First-principles data

Q: What does r2SCAN+rVV10 give for the (010) Tl2BeSe2 surface [No. 72]?
A: The semilocal ionisation energy is 4.15 eV and the semilocal electron affinity is 3.10 eV.

Task: estimate the DFT-PBE result for Pa3O6Cl [R-3m].
Answer: largest atomic moment 0.59 μB, magnetisation 0.15 T, size of the spin polarisation at Fermi level 80 % and lead of parallel spins over the best other order 0.0 meV per magnetic atom

Q: What does PET-MAD, by heating in classical dynamics give for BaCaH4 [Pmc21] (temperature: 800)?
A: The temperature of its mean structure's first change of symmetry in dynamics under a universal potential is 75 K.

Q: What does DFT (r2SCAN) give for ThPt3Ge [No. 99]?
A: The energy of formation is -1.03 eV per atom.

In experiments on LiCl (Fm-3m), the electronic permittivity is 2.75.
Q: What does DFT (r2SCAN) give for wurtzite lithium chloride?
A: The electronic permittivity by r2SCAN is 2.39.

Experimentally, Nb5Ga3 (I4/mcm) has a volume of 16.78 Å³/atom (diffraction).
Q: What does DFT (r2SCAN) give for Nb5Ga3 [No. 140]?
A: The volume is 16.8 Å³ per atom.

Task: estimate the r2SCAN+D4 result for WS3Cl [No. 2].
Answer: energy of formation -0.56 eV per atom

Q: What does r2SCAN+rVV10 give for rutile titanium(IV) oxide?
A: The net moment is 0.00 μB per atom.

Task: estimate the DFT (r2SCAN) result for Gd7Y3Pd6 [P-62m].
Answer: volume 24.7 Å³ per atom

Q: What does HSE (33% exact exchange) defect energies in mass action give for GaAs:Be ([Be] = 10^19.6 cm⁻³, growth temperature 900 °C, anion share 0.53)?
A: The log10 of the holes per cm³ is 19.60, the log10 of the solubility per cm³ is 20.21 and the supersaturation is -0.293 eV.

Q: What does DFT (r2SCAN) give for clinopyroxene NaInGe2O6?
A: The net moment is 0.00 μB per atom.

Q: What does DFT (r2SCAN) give for CaGa2O4 (monocalcium gallate) [No. 13]?
A: The calculated least direct gap is 4.17 eV.